| Formula | Symmetry | Case | Method | Remark | Result | experiment |
|---|---|---|---|---|---|---|
| Mg2CrSbO6 | #11 | - | r2SCAN+SOC | - | magnetic anisotropy constant K 0.049 MJ/m³; E_MAE 0.031 meV per magnetic atom | - |
| ScCo2IrB | #123 | 193Ir Mössbauer spectroscopy | r²SCAN | - | ΔEQ(Ir) -3.95 mm/s; Vzz(Ir) -25.6 ×10²¹ V/m²; asymmetry parameter of the electric field gradient at Ir 0.00 | - |
| NdTa7O19 | #188 | absolute temperature 300 K | r²SCAN | - | lattice thermal conductivity along the a axis 1.3 W/(m K); lattice thermal conductivity along the b axis 1.3 W/(m K); c-axis lattice thermal conductivity 3.6 W/(m K) | - |
| Sr2AuF6 | #64 | 197Au Mössbauer spectroscopy | r²SCAN | - | ΔEQ(Au) 0.23 mm/s; Vzz(Au) 2.07 ×10²¹ V/m²; asymmetry parameter of the electric field gradient at Au 0.58 | - |
| Pt12AuSb3 | #123 | 197Au Mössbauer spectroscopy | r²SCAN | - | ΔEQ(Au) 0.67 mm/s; Vzz(Au) 6.33 ×10²¹ V/m²; asymmetry parameter of the electric field gradient at Au 0.00 | - |
| cubic perovskite AgZnF3 | - | - | GW (G₀W₀@r2SCAN) | - | theoretical minimum direct energy gap 6.48 eV; quasi-particle pole strength at the valence band top 0.79; spectral weight of the quasiparticle peak at the CBM 0.86; theoretical fundamental gap including spin–orbit effects 5.49 eV; theoretical min. direct gap (incl. SOC) 6.25 eV | - |
| Ge3SeS2 | #11 | CB electrons | HSE06+SOC | - | max. power factor/τ (T = 900 K) 97 ×10¹⁰ W/(m K² s) | - |
| BaFeCoAs2 | #119 | - | r2SCAN+SOC | - | m_orb(Fe) for M ∥ c 0.061 μ_B | - |
| Mn2O(PO4) | #15 | - | r2SCAN+U shifted to the HSE06 gap | - | linear absorption coefficient (direct transitions, 589 nm) 2.8 per μm | - |
| La8CoAu2 | #12 | - | r²SCAN | - | absolute value of the nuclear quadrupole coupling constant of gold 256 MHz; highest ν_NQR(Au) 133 MHz | - |
| wurtz-stannite Cu2ZnSiS4 | - | neutral Si monovacancy, Si-rich | r²SCAN | ends as Cu on Si's site beside a vacancy of Cu | ΔEf 3.3 eV | - |
| Ba2TiSe4 | #11 | CB electrons | r2SCAN+SOC | - | Seebeck coefficient S at T = 300 K and doping concentration 1e+21 cm⁻³ -49 μV/K | - |
| MgZrIrPt | #119 | 193Ir Mössbauer spectroscopy | r²SCAN | - | ΔEQ(Ir) 0.58 mm/s; Vzz(Ir) 3.74 ×10²¹ V/m²; asymmetry parameter of the electric field gradient at Ir 0.00 | - |
| Ti5NbCo6 | #71 | - | r²SCAN | - | spin-wave exchange stiffness D 712 meV Å²; magnetic exchange stiffness (Aex) 12 pJ/m | - |
| BaPt4Sn12 | #204 | - | r²SCAN | - | Vzz(Pt) 3.64 ×10²¹ V/m²; asymmetry parameter of the electric field gradient at Pt 0.00 | - |
| hexagonal Ho(10-10)/monoclinic LuNbO4(010) | - | - | r2SCAN+rVV10 | this method failed a lab check: work of separation | work of separation W_sep 1.45 J m-2 | - |
| ZnTe | #181 | - | HSE06+SOC | - | intrinsic S at 600 K -342 μV/K | - |
| amorphous Si4O5N2 | - | Si on O's site, mean over sites | HSE | this method failed its lab check in oxides; a learned potential made the glass; HSE06 spreads holes too much in silica | (0/-) thermodynamic transition level above the valence band edge 3.76 eV; (0/-) thermodynamic transition level below the conduction band edge 1.69 eV; (-/2-) thermodynamic transition level above the valence band edge 4.59 eV; (-/2-) thermodynamic transition level below the conduction band edge 0.86 eV; (2+/0) thermodynamic transition level above the valence band edge 1.53 eV; (2+/0) thermodynamic transition level below the conduction band edge 3.93 eV | - |
| ThOSe | #129 | at the r²SCAN equilibrium geometry | G0W0 and the Wannier-Mott model, for the lowest exciton, which may be dark or indirect | with the binding by the Wannier–Mott model | theoretical optical (excitonic) gap 1.92 eV | band gap 1.65 eV (single crystal, single-crystal optical absorption) |
| 1T-PtS2 | #164 | F at the S position | DD-RSH-CAM | - | (+/0) thermodynamic transition level above the valence band edge 0.34 eV; (+/0) thermodynamic transition level below the conduction band edge 0.74 eV; (0/-) thermodynamic transition level above the valence band edge 0.78 eV; (0/-) thermodynamic transition level below the conduction band edge 0.29 eV | - |
| WCoNi2 | I-4m2 | - | r²SCAN | - | Weiss temperature -225 K | - |
| CdGa4As4Se | #160 | - | r²SCAN | - | root-mean-square displacement of Cd along one axis at 0 K 0.046 angstrom; root-mean-square displacement of Ga along one axis at 0 K 0.043 angstrom; root-mean-square displacement of As along one axis at 0 K 0.041 angstrom; root-mean-square displacement of Se along one axis at 0 K 0.044 angstrom | - |
| NiPdPuO6 | #163 | - | r2SCAN+U | - | theoretical fundamental gap including spin–orbit effects 0.36 eV | - |
| Ba3OsN3 | #176 | 189Os Mössbauer spectroscopy | r²SCAN | - | Os Mössbauer quadrupole coupling constant e²qQ 22.18 mm/s; Vzz(Os) 31.1 ×10²¹ V/m²; asymmetry parameter of the electric field gradient at Os 0.00 | - |
| PuRh2Au | #123 | 197Au Mössbauer spectroscopy | r²SCAN | - | ΔEQ(Au) -1.80 mm/s; Vzz(Au) -17.0 ×10²¹ V/m²; asymmetry parameter of the electric field gradient at Au 0.00 | - |
| SrLa12Co6 | #204 | - | r2SCAN+SOC | - | magnetic anisotropy constant K 0.058 MJ/m³; E_MAE 0.034 meV per magnetic atom | - |
| Fe2Pt9Ga | #123 | - | r2SCAN+SOC | - | magnetic anisotropy constant K 0.33 MJ/m³; E_MAE 0.18 meV per magnetic atom | - |
| cubic Bi2Sn2O7(110) with a monoclinic Cu6Sn5(001) overlayer | - | - | r2SCAN+rVV10 with HSE06 band edges | this method failed a lab check: a barrier's change between two metals on one substrate | Schottky barrier to the conduction band 0.33 eV | - |
| Co3PtTe8 | C2/m | - | r2SCAN+rVV10 | - | Vzz(Pt) 5.02 ×10²¹ V/m²; asymmetry parameter of the electric field gradient at Pt 0.24 | - |
| hexagonal La2O3 | #164 | W at the La position, defect formation energy minimized over growth conditions | r2SCAN with HSE06 band edges | further charges may be stable | ΔEf(q = -3) with the Fermi energy at the VBM 16.60 eV | - |
| Ba2BiInSe5 | Cmc21 | Bi vacancy | HSE | further charges may be stable | (3+/+) thermodynamic transition level above the valence band edge 0.24 eV | - |
| MgHgSe2 | #31 | - | r2SCAN+rVV10 | - | root-mean-square displacement of Mg along one axis at 0 K 0.062 angstrom; root-mean-square displacement of Hg along one axis at 0 K 0.049 angstrom; root-mean-square displacement of Se along one axis at 0 K 0.047 angstrom | - |